First-principles data

Calculations on CoNi5Cu4 (space group P4/mmm) with CHGNet 0.3.0 (machine-learned potential) yield a volume of 11.2 Å³ per atom.

Calculations on Heusler NbCo2Al (space group Fm-3m) with PBEsol yield a volume of 12.8 Å³ per atom.

With rVV10, we obtain for Xe (space group Im-3m) a volume of 55.2 Å³ per atom.

Calculations on Co3PtAl2 (space group Cm) with r²SCAN (remark: doubtful) yield a volume of 12.7 Å³ per atom.

With PET-MAD-S 1.6 (machine-learned potential), we obtain for CuAgAl2Te4 (space group C2) a volume of 29.0 Å³ per atom.

Calculations on In2Ga3Al2P7 (space group R3m) (+0.75% uniaxial strain parallel to [1-100]) with PBEsol yield a volume of 21.7 Å³ per atom.

With r²SCAN, we obtain for GeCoSi (space group Pnma) a volume of 13.4 Å³ per atom.

With r²SCAN+D3(BJ), we obtain for GeS2 (space group P42/nmc) a volume of 22.2 Å³ per atom. Experiment gives GeS2 (I-42d) a volume of 22.88 Å³/atom (diffraction).